{"compound": "ruthenium(IV) oxide (RuO2)", "space_group": "P4_2/mnm", "method": "r²SCAN", "formation energy [eV per atom]": -1.19, "lab value": "formation enthalpy = -305.1 kJ/mol (298 K, Kubaschewski thermochemical tables)"}
{"compound": "Cr5Te6", "space_group": "P-31m", "method": "r²SCAN", "formation energy [eV per atom]": -0.43}
{"compound": "BrO6P2Pm", "space_group": "P2_1/c", "method": "r2SCAN+rVV10", "formation energy [eV per atom]": -2.65}
{"compound": "CaCo3Cu5", "space_group": "Amm2", "method": "r²SCAN", "formation energy [eV per atom]": -0.03}
{"compound": "CMg2N2O", "space_group": "C2/m", "method": "r2SCAN+rVV10", "formation energy [eV per atom]": -1.51}
{"compound": "NiZn2Al", "space_group": "Pm", "method": "r²SCAN", "formation energy [eV per atom]": -0.31}
{"compound": "AsCd2I", "space_group": "I-42d", "method": "r2SCAN+rVV10", "formation energy [eV per atom]": -0.35}
{"compound": "bismuth(III) oxide (Bi2O3)", "space_group": "P31c", "method": "GGA-PBEsol", "formation energy [eV per atom]": -1.22, "lab value": "Bi2O3 (P21/c): formation enthalpy = -573.9 kJ/mol"}
{"compound": "Ga2RhV", "space_group": "P2_1", "method": "r²SCAN", "formation energy [eV per atom]": -0.41}
{"compound": "Cu2O4Si", "space_group": "I-42d", "method": "r2SCAN+U", "formation energy [eV per atom]": -1.66}
{"compound": "La2Te5V", "space_group": "Pm", "method": "r2SCAN+rVV10", "formation energy [eV per atom]": -1.32}
{"compound": "MgSe8Zn7", "space_group": "F-43m", "method": "r²SCAN", "formation energy [eV per atom]": -0.92}
{"compound": "Rh2S5Zr", "space_group": "P-1", "method": "r2SCAN+rVV10", "formation energy [eV per atom]": -1.04}
{"compound": "CaMnO2", "space_group": "Amm2", "method": "r²SCAN", "formation energy [eV per atom]": -2.50}
{"compound": "B8Ti3W4", "space_group": "P4_2mc", "method": "GGA-PBEsol", "formation energy [eV per atom]": -0.78}
{"compound": "BS5SrW", "space_group": "C2/m", "method": "r²SCAN", "formation energy [eV per atom]": -0.93}
{"compound": "TiIrF5", "space_group": "C2/m", "method": "r2SCAN+U+rVV10", "formation energy [eV per atom]": -2.75}
{"compound": "F2O4Sc2Zr", "space_group": "Pbca", "method": "r2SCAN+rVV10", "formation energy [eV per atom]": -3.98}
{"compound": "GeS7Sb2", "space_group": "P2_1", "method": "r2SCAN+rVV10", "formation energy [eV per atom]": -0.23}
{"compound": "Bi3O11Os3", "space_group": "Pn-3", "method": "r²SCAN", "formation energy [eV per atom]": -1.22}
{"compound": "boron sulfide (B2S3)", "space_group": "Cc", "method": "r²SCAN", "formation energy [eV per atom]": -0.46, "lab value": "B2S3 (phase not stated): formation enthalpy = -240.6 kJ/mol (298 K)"}
{"compound": "AlAs2Cu3", "space_group": "Cm", "method": "r2SCAN+rVV10", "formation energy [eV per atom]": -0.17}
{"compound": "Al2Se5Sr2", "space_group": "Pbca", "method": "r²SCAN", "formation energy [eV per atom]": -1.66}
{"compound": "CoScVS4", "space_group": "P4122", "method": "r2SCAN+rVV10", "formation energy [eV per atom]": -1.35}
{"compound": "HfSbSe6Si", "space_group": "P-1", "method": "HSE06+D3", "formation energy [eV per atom]": -0.71}
{"compound": "O10SrV4", "space_group": "P-1", "method": "r2SCAN+U", "formation energy [eV per atom]": -2.61}
{"compound": "CdFe2Te4", "space_group": "I-4", "method": "HSE", "formation energy [eV per atom]": -0.23}
{"compound": "Ir3Si4W", "space_group": "Pmc2_1", "method": "r²SCAN", "formation energy [eV per atom]": -0.53}
{"compound": "Cu3FS", "space_group": "P2_13", "method": "r2SCAN+rVV10", "formation energy [eV per atom]": -0.60}
{"compound": "Ti8Si", "space_group": "Fmmm", "method": "r²SCAN", "formation energy [eV per atom]": -0.20}
{"compound": "AlCu4P2", "space_group": "P3m1", "method": "r2SCAN+rVV10", "formation energy [eV per atom]": 0.02}
{"compound": "N3VW", "space_group": "Pca2_1", "method": "r2SCAN+rVV10", "formation energy [eV per atom]": -0.80}